First-principles data

Formula & Symmetry & System & Theory & Remark & Result & experiment \\
\hline
pyrite FeS2 & Pa-3 & - & DFT-PBE & - & formation energy -0.53 eV/atom & formation enthalpy = -171.5 kJ/mol (pyrite, 298.15 K) \\
BN (boron nitride) & F-43m & - & hybrid DFT (HSE06) & of the electrons alone, at long wavelengths & refractive index 2.10; birefringence 0.000 & refractive index = 2.1 (300 K, infrared); BN (hexagonal layered (hBN), P63/mmc): size of the birefringence = 0.9 (single crystal, at 250 nm, optically negative, imaging spectroscopic ellipsometry) \\
NaSmP2S6 & P2_1/c & - & r²SCAN+D3 & - & volume 21.6 Å³/atom & volume = 21.80 Å³/atom (diffraction) \\
Pb2Nb2O3(SeO3)4 & C2/c & on the r2SCAN structure & G0W0 and the Bethe-Salpeter equation, for the lowest exciton, which may be dark or indirect & - & calculated optical gap 3.93 eV & Pb2Nb2O3(SeO3)4 (monoclinic): band gap = 3.15 eV \\
wolframite-type magnesium tungsten oxide & P2/c & - & DFT (r2SCAN) & - & formation energy -2.64 eV/atom & formation enthalpy = -345.2 kcal/mol (298 K) \\
mixed-valence perovskite CsAuI3 & - & - & r²SCAN+D4 & - & lattice constant a 8.287 Å; lattice constant c 12.130 Å & a = 8.285, c = 12.085 Å (tetragonal distorted perovskite, single crystal, 298 K, single-crystal X-ray diffraction) \\
rock-salt hafnium mononitride & Fm-3m & - & OFR2 & - & volume 11.5 Å³/atom & volume = 11.53 Å³/atom (diffraction) \\
HgIn2S4 & Fd-3m & on the r2SCAN structure & HSE06 with spin-orbit coupling & - & calculated band gap 1.42 eV & band gap = 2.0 eV (spinel) \\